Simulation summary

ordered Mg0.4Zn0.6S (I-4m2), at the lattice parameters of Mg2Cd3S5 by PBEsol -> hole mass (harmonic mean over directions) 0.548 m_e
HfPd6Ag (Cmmm), P4/mmm order by PET-OMat-S (machine-learned potential) -> volume 16.1 Å³ per atom
wurtz-stannite AgCd2GaS4, -3.6% [001] uniaxial strain by HSE12s -> theoretical smallest direct gap 2.470 eV [experimental value: unstrained AgCd2GaS4 (Pmn21): band gap = 2.28 eV (single crystal, 297 K, optical absorption edge)]
C2CoSc (P4/nmm) by HSE06 -> theoretical band gap 0.00 eV
AgF6Rb2Tl (C2/m) by PBEsol+D3 -> theoretical band gap 0.94 eV
GeLi2Te3 (Cm), Cm site ordering by HSE12 (remark: doubtful: it includes the strain energy of another functional's geometry) -> energy relative to the Imm2 order 115.0 meV/atom
MnPtCoGe (F-43m) by HSE06 (remark: doubtful: the cell is unstable against strain in DFT) -> longitudinal speed of sound in a polycrystal 4.582 km/s, transverse speed of sound in a polycrystal 2.341 km/s, elastic Debye temperature 324.2 K
GaNZr6 (R-3) by HSE06 -> theoretical band gap 0.00 eV